Formula & Space group & Functional & Volume [Å³ per atom] & observed \\
\hline
YPd2Be3 & Amm2 & r²SCAN & 14.0 & - \\
ZnSe2O4 & C2 & r²SCAN+rVV10 & 16.8 & - \\
YRu$_3$Si$_2$ & P6/mmm, hexagonal & PBEsol & 15.7 & - \\
TlAgTeO$_3$ & Iba2, orthorhombic & r²SCAN+rVV10 & 17.4 & - \\
SrMg$_2$Cl$_6$ & P-31m, trigonal & r²SCANh & 25.3 & - \\
HgZnAsO$_4$ & P-1, triclinic & r²SCAN & 14.6 & - \\
C54 TiGe$_2$ & Fddd, orthorhombic & r²SCAN & 15.8 & volume = 15.97 Å³/atom (diffraction) \\
Re$_2$Sb$_4$O$_{13}$ & P-1, triclinic & r²SCAN+rVV10 & 15.6 & volume = 15.76 Å³/atom (295 K, diffraction) \\
NbB$_2$ & I4$_1$/amd, tetragonal & PBEsol & 9.1 & - \\
NaLaO(OH)$_2$ & Fmmm, orthorhombic & HSE06 & 13.3 & - \\
GaNbF$_6$ & R-3, rhombohedral & r²SCAN+rVV10 & 14.3 & - \\
AlSn$_2$TaO$_8$ & P2, monoclinic & r²SCAN & 11.0 & - \\
SnGe$_2$N$_4$ & Fd-3m, cubic & r²SCAN & 11.0 & - \\
β-Mn-type Mo$_3$Al$_2$C & - & r²SCAN & 13.4 & - \\
InI & Cmcm, orthorhombic & r²SCAN & 37.8 & volume = 37.20 Å³/atom (diffraction) \\
Be$_2$ZnAs$_2$ & P-3m1, trigonal & r²SCAN & 15.2 & - \\
NaCaYSe$_3$ & Imm2, orthorhombic & r²SCAN+rVV10 & 25.1 & - \\
Tl$_2$SnTe$_5$ & I4/mcm, tetragonal & r²SCAN+rVV10 & 33.4 & - \\
AuCu3-type YbSn$_3$ & - & r²SCAN & 25.7 & volume = 25.68 Å³/atom (diffraction) \\
SrSnP & P4/nmm, tetragonal & r²SCAN+rVV10 & 28.3 & - \\
RbSCN & Cm, monoclinic & r²SCAN+rVV10 & 23.0 & - \\
HfSe$_2$I$_2$ & C2/m, monoclinic & r²SCAN+rVV10 & 32.2 & - \\
Bi$_4$O$_7$ & P2$_1$2$_1$2$_1$, orthorhombic & r²SCAN+rVV10 & 15.2 & Bi4O7 (P-1): volume = 15.47 Å³/atom (diffraction) \\
LiHfF5 & I-4 & r²SCAN & 14.0 & - \\